Calculations on Be2RuPt in No. 123 (at p = 4 GPa) with r²SCAN+rVV10 yield a near-Fermi-level density of states (DOS, window half-width ≈ 0.2 eV) of 0.561 states/eV per atom and an avg. Fermi velocity vF of 5.247 10⁵ m/s.
Calculations on ZrCuAl2 in No. 129 with GGA-PBEsol yield a near-Fermi-level density of states (DOS, window half-width ≈ 0.2 eV) of 0.416 states/eV per atom, a G_Hill of 63.39 GPa, an E_Hill of 159.3 GPa, a C11 of 192.4 GPa, a C12 of 74.26 GPa and a C13 of 72.60 GPa.
With PBE+D3(BJ), we obtain for ordered GaTe0.5Se0.5 in No. 187 (at p = 8 GPa) a lattice parameter a of 3.756 Å, a c of 15.20 Å, a ρ_calc of 6.187 g/cm^3, a mean nearest-neighbour (NN) spacing of 2.439 Å, a shortest Te–X distance (X in the first shell) of 2.571 Å and a distance from Te to its farthest first-shell neighbor of 2.571 Å.
Calculations on Sr2HfRuO6 in No. 123 with GGA-PBE yield a magnetic moment per atom of 0.2 μB/atom.
With GW (G0W0@PBEsol), we obtain for zinc-blende AlAs in F-43m a calculated E_gap of 2.0 eV. Measurements on it find a band gap of 2.15 eV (zincblende, 298 K).
Calculations on Ga6P2As3Sb in Cm with GGA-PBE yield an average volume per atom of 24 Å3/atom.
Calculations on ThAu in No. 63 with r²SCAN yield a near-Fermi-level density of states (DOS, window half-width ≈ 0.2 eV) of 1.028 states/eV per atom and an avg. Fermi velocity vF of 3.338 10⁵ m/s.
Calculations on C in R-3m with rev-vdW-DF2 yield an average volume per atom of 9 Å3/atom. When C (Fd-3m) is measured, the volume is 5.67 Å³/atom (303 K, diffraction).
Calculations on ordered Sn0.375Si0.625 in No. 8 with GGA-PBE (remark: doubtful: it includes the strain energy of another functional's geometry) yield a ΔEf of 0.2 eV per atom.
With GGA-PBE, we obtain for Hf3WO8 in No. 115 a ΔEf of -2.9 eV per atom.
Calculations on Pt3NiGe2Si2 in No. 6 with PET-OMat-S (machine-learned potential) (remark: without LO-TO splitting) yield a highest Γ-point phonon frequency of 345 1/cm.
Calculations on KCrS2 in No. 166 with HSE yield a magnetic moment per atom of 0.8 μB/atom.
With SevenNet-l3i5 (machine-learned potential), we obtain for Nb2CO in R-3m (+2% uniaxial strain along [1-100], other dimensions held) a strain energy of 3.130 meV/atom and a uniaxial stress (tension positive) of 4.058 GPa.
With GFN1-xTB (tight binding), we obtain for SnSi5C6 in No. 156 (at p = 10 GPa) an average volume per atom of 11 Å3/atom.
Calculations on Cd3S2Te in No. 156 with LDA yield a ΔEf of -0.5 eV per atom.
Calculations on NiCuAl2 in No. 156 with SCAN yield an average volume per atom of 13 Å3/atom.
Calculations on a sheet of PbAsSe with HSE06@PBE yield a calculated minimum direct band gap of 1.428 eV.
With PET-MAD-S 1.6+D3(BJ) (machine-learned potential), we obtain for naquite (FeSi) (remark: without LO-TO splitting) a highest Γ-point phonon frequency of 478 1/cm. Experimentally, it has a highest zone-centre phonon of 454 cm⁻¹ (cubic B20, single crystal, 4 K, far-infrared reflectivity).
With HSE, we obtain for TaNb2BiO10 in No. 38 (lattice parameters set to TaNb2VO10 values) a calculated E_gap of 3.3 eV.
Calculations on BaPbTi2O6 in No. 123 with HSE03 yield a calculated E_gap of 2.9 eV.
With GGA-PBEsol, we obtain for ordered Ga0.4Al0.6N in No. 160 ([11-20]–[1-100] shear strain: +4.5%) an electron effective mass m* of 0.24 m0.
Calculations on Sr2FeO3Cl in No. 129 (AFM stacking of FM (100) layers) with r²SCAN (remark: doubtful: it includes the strain energy of another functional's geometry) yield a total energy with respect to the ferromagnetically initialised solution of -4.41 meV per Fe atom.
Calculations on ordered Zr0.5Hf0.5S1.5Se0.5 in No. 156 with LDA yield an electron effective mass m* of 0.54 m0.
With LAK, we obtain for ScLuF6 in No. 10 (remark: doubtful) an electron effective mass m* of 3.28 m0.